With DFT-PBEsol, we obtain for Ru2CuAl3 in P4/mmm a volume per atom of 13 Å³ per atom. With DFT-PBEsol, we obtain for CsLi2As in R-3m an elastic stiffness coefficient c13 of 0.50 GPa, an elastic stiffness coefficient c33 of 38.84 GPa, an elastic stiffness coefficient c44 of 4.74 GPa and a ν (Hill average) of 0.226. Calculations on BaMgAuAg in R3m with DFT (LDA) yield a volume per atom of 26 Å³ per atom. Calculations on ordered P2Se0.5S0.5 in P-1 with rVV10 yield a ΔHf of 0.0 eV per atom. Calculations on ordered Ba0.25Sr0.75GaIn in Pm with PET-OMat-S (machine-learned potential) yield a volume per atom of 28 Å³ per atom. With TM, we obtain for ZnSnAsSb in R3m a calculated energy gap of 0.0 eV. With DFT (LDA), we obtain for Sr2PtZn in R3m a near-Fermi-level density of states (DOS, window half-width ≈ 0.2 eV) of 0.511 states/eV per atom and a Fermi velocity averaged over the Fermi surface of 5.272 10⁵ m/s. With DFT (LDA), we obtain for tricopper silicide (Cu3Si) in Pmm2 a calculated energy gap of 0.0 eV. With DFT (r2SCAN), we obtain for Li2NaInCl6 in R3 (-2.4% biaxial strain in the (10-10) plane, other dimensions held) a calculated minimum direct energy gap of 4.422 eV. With DFT-PBEsol, we obtain for ordered Zr0.5Ti0.5RuN2 in Pmmm a lowest zone-center optical phonon frequency (negative if imaginary) of -192.5 1/cm. Calculations on Al2BP2As in I-4m2 (ε_biax = -1.6% in the (001) plane) with DFT (r2SCAN) yield an E_strain of 5.248 meV/atom and an average in-plane stress (tensile positive) of -2.945 GPa. With DFT (r2SCAN), we obtain for rock-salt gallium nitride in Fm-3m a calculated energy gap of 1.2 eV. In experiments on GaN (hexagonal), the band gap is 3.4 eV (298 K, direct, approximate). Calculations on wurtzite indium phosphide in P63mc (applied [11-20]–[0001] shear of +4.5%) with Vashishta (force field) (remark: without LO-TO splitting) yield a maximum zone-center phonon frequency (no LO-TO splitting) of 351 1/cm. Experiment gives InP (F-43m) a highest zone-centre phonon of 304 cm⁻¹ (at room temperature, by Raman scattering, on a single crystal). With DFT (r2SCAN), we obtain for ordered MgSn0.5Ge0.5O3 in R3 an electron effective mass m* of 0.33 m_0. With DFT (LDA), we obtain for BaMgO2 in P4/nmm an electron effective mass m* of 0.48 m_0. Calculations on Hf3Ru2Au in P4/mmm with hybrid DFT (HSE06) yield a near-Fermi-level density of states (DOS, window half-width ≈ 0.2 eV) of 0.392 states/eV per atom. Calculations on Zn3Te2Se in Immm with DFT (r2SCAN) yield a lowest zone-center optical phonon frequency (negative if imaginary) of -72.97 1/cm. Calculations on CdPb2Se3 in P-3m1 with DFT (r2SCAN) (remark: without LO-TO splitting) yield a maximum zone-center phonon frequency (no LO-TO splitting) of 156 1/cm. With DFT-PBEsol, we obtain for ScIn2S4Br in C2/m (remark: doubtful: the gap is so narrow that the bands may be inverted) a mh* (harmonic average over directions) of 0.562 m_0. With WC, we obtain for orthorhombic NiGe in Pnma (-3% biaxial strain in the (001) plane) a volume per atom of 13 Å³ per atom. In experiments on unstrained NiGe (Pnma), the volume is 13.40 Å³/atom (diffraction). Calculations on B7N4As3 in I-4m2 with SCAN+rVV10 yield a volume per atom of 9 Å³ per atom. With DFT-PBEsol, we obtain for NiAs-type PtSn in P63/mmc (remark: without LO-TO splitting) a maximum zone-center phonon frequency (no LO-TO splitting) of 191 1/cm. With TASK, we obtain for Ti4Cr in I4/m a near-Fermi-level density of states (DOS, window half-width ≈ 0.2 eV) of 1.197 states/eV per atom. With DFT (r2SCAN), we obtain for PbCoCu2O4 in P4/mmm an elastic stiffness coefficient c44 of 11.61 GPa and a largest local spin magnetic moment μ_spin of 1.695 μB.